Computed values

[DFT (PBE)] Ga₅P₃As₂ (Imm2): CBM effective mass = 0.08 m_e
[DFT (PBE)] Na₂FeCdAs₂ (P4̄m2), ISPIN = 1: density of electronic states g(E) within roughly 0.4 eV on either side of the Fermi level = 1.050 states/eV per atom
[DFT (PBEsol)] NaFeSe2 (C2221) (remark: doubtful: the gap is so narrow that the bands may be crossed or inverted): calculated band-gap energy = 0.06 eV
[SCAN] Mn₂Sb₂O₅ (P3̄m1): highest spin magnetic moment among all atomic sites = 4.513 μ_B
[Tersoff (force field)] ZnO, [11̄00] axis strained uniaxially by +1%: volume per atom = 11.8 A^3/atom; vs experiment: unstrained ZnO (P63mc): volume 11.90 Å³/atom (298 K, diffraction)
[DFT (PBEsol)] TaNb₂CN₂ (P6̄m2), under biaxial strain of +4.5% in the (0001) plane: cell parameter a = 3.095 Å, lattice parameter c = 8.448 Å, density ρ = 9.639 g/cm3, nearest-neighbor distance averaged over all atoms = 2.256 Å, shortest N–X distance (X in the first shell) = 2.247 Å, longest N–X distance (X = first-shell neighbor) = 2.313 Å
[MS2] In₂VPO₈ (Amm2), under biaxial strain of +2.4% in the (001) plane: CBM effective mass = 0.54 m_e
[r2SCAN+rVV10] InGaS₂, atomically thin sheet, cell parameters taken from InGaSe₂ (remark: doubtful): E_vac − E_VBM = 6.48 eV
[DFT (r2SCAN)] Mg₅Zn₂S₇ (Immm): density ρ = 3.296 g/cm3, nearest-neighbor distance averaged over all atoms = 2.565 Å, cell parameter a = 3.647 Å, cell parameter along the b axis = 5.162 Å, lattice parameter c = 25.51 Å, ⟨d_NN⟩ (S site, 6-fold coordination) = 2.579 Å
[DFT (PBEsol)] SrZrO₃ (P4mm), cell parameters taken from SrTiO₃: nearest-neighbor distance averaged over all atoms = 2.060 Å, ⟨d_NN⟩ (Zr site, 6-fold coordination) = 1.958 Å
[PET-MAD-S 1.6 (machine-learned potential)] Si₄Ge₃Sn (P3m1): E_form = 0.07 eV atom⁻¹
[DFT (PBE)] TiIrNi₂Si₈ (Cmmm) (remark: doubtful: it includes the strain energy of another functional's geometry): E_form = -0.30 eV atom⁻¹
[DFT-LDA] δ3-MoN, under biaxial strain of -3% in the (0001) plane: density of electronic states g(E) within roughly 0.4 eV on either side of the Fermi level = 0.433 states/eV per atom, strain energy E_s = 39.10 meV atom⁻¹, mean biaxial stress (tension positive) = -22.82 GPa
[HSEsol] In₃GaO₆ (R3), +2.4% (0001) biaxial strain, out-of-plane dimension fixed: calculated band-gap energy = 2.17 eV
[DFT (PBE)] RbKAu₆S₄ (Cm), [001] axis strained uniaxially by -0.75%: calculated lowest direct band-gap energy E_dir = 1.429 eV
[DFT (PBEsol)] α-V₂O₅ (Pmmn), under biaxial strain of -0.5% in the (100) plane: volume per atom = 12.6 A^3/atom; vs experiment: unstrained V2O5 (Pmmn): volume 12.91 Å³/atom (diffraction)
[DFT (PBE)] Ga₃AlN₄ (Cm), under biaxial strain of -1% in the (010) plane: cell parameter a = 11.65 Å, cell parameter along the b axis = 3.216 Å, lattice parameter c = 5.477 Å, density ρ = 5.358 g/cm3, nearest-neighbor distance averaged over all atoms = 1.926 Å, shortest Al–X distance (X in the first shell) = 1.899 Å
[DFT (PBEsol)] Ga₃As₂Sb (I4̄m2), cell parameters taken from Al₃As₂Sb: incompressibility = 62 GPa
[DFT (PBE)] AlVO₄ (I4̄m2), under biaxial strain of +1% in the (100) plane (remark: doubtful): harmonic average of the effective mass of holes over crystal directions = 1.996 m_e
[GW (G₀W₀@PBEsol)] Al₂PAs (P3m1), P = 2 GPa: calculated lowest direct band-gap energy E_dir = 2.616 eV
[rigid-ion Morse (force field)] MgZnO₂ (R3m), under biaxial strain of -2.4% in the (0001) plane: volume per atom = 11.5 A^3/atom
[DFT (r2SCAN)] ZrSSe, sheet, -1.5% biaxial strain in its plane: nearest-neighbor distance averaged over all atoms = 2.600 Å, distance between the outermost atomic planes = 3.044 Å, shortest Zr–X distance (X in the first shell) = 2.555 Å, longest Zr–X distance (X = first-shell neighbor) = 2.689 Å
[DFT-LDA] SnO (Pmn21): lowest Γ-point phonon frequency excluding acoustic modes (imaginary reported as negative) = 99.58 cm^-1
[DFT (PBEsol)] LaTeF (P4/nmm): CBM effective mass = 0.41 m_e